Rb2Nb2P2S11 (P21/m): theory against experiment

Volume
- calculated, r2SCAN+rVV10: 25.32 Å³/atom
- expt.: 25.52 Å³/atom (diffraction)